{"compound": "rock-salt TiN", "space_group": "Fm-3m", "system": "+1% uniaxial strain along [001]", "observed": "unstrained TiN (Fm-3m): volume 9.49 Å³/atom (diffraction)", "method": "PW91", "atomic volume [Å³/atom]": 9.7}
{"compound": "Al6Se7", "space_group": "P21/m", "system": "-1% biaxial strain in the (100) plane", "method": "DFT-PBE", "energy difference ΔE with respect to the unstrained lattice [meV/atom]": 1.396, "average in-plane normal stress (+ tensile, − compressive) [GPa]": -0.973}
{"compound": "C40 tantalum disilicide", "method": "DFT (r2SCAN)", "electronic density of states near the Fermi level (within about 0.2 eV) [states/eV per atom]": 0.327}
{"compound": "ordered Sc0.5Al0.5N", "space_group": "P4/mmm", "system": "-1% biaxial strain in the (001) plane", "method": "rSCAN", "calculated lowest direct bandgap [eV]": 1.144}
{"compound": "YLuGaN3", "space_group": "P3m1", "method": "PET-OMAD-S (machine-learned potential)", "second-order elastic constant C44 [GPa]": 65.63, "Poisson's ratio νH in the Hill approximation": 0.368, "longitudinal wave speed cL in a polycrystal [km s⁻¹]": 5.389, "transverse acoustic velocity vT in polycrystalline form [km s⁻¹]": 2.466, "θD from elastic constants [K]": 360.0}
{"compound": "Hf2NbN3", "space_group": "Cmcm", "method": "DFT (r2SCAN)", "mass density [g/cc]": 12.08, "mean distance to the closest neighbouring atom [Å]": 2.211, "lattice parameter a [Å]": 4.482, "b [Å]": 13.48, "c-axis lattice parameter [Å]": 4.477}
{"compound": "Pt3NiGe2Si2", "space_group": "Pm", "system": "+1.2% uniaxial strain along [001]", "method": "DFT-PBEsol", "lattice parameter a [Å]": 5.502, "b [Å]": 7.154, "c-axis lattice parameter [Å]": 6.063, "mass density [g/cc]": 11.76, "mean distance to the closest neighbouring atom [Å]": 2.404, "d_min(Si–first shell) [Å]": 2.347}
{"compound": "PtPdAuCd", "space_group": "P2/m", "system": "+1.5% biaxial strain in the (001) plane", "method": "PET-OMat-S (machine-learned potential)", "energy difference ΔE with respect to the unstrained lattice [meV/atom]": 4.785, "average in-plane normal stress (+ tensile, − compressive) [GPa]": 2.897}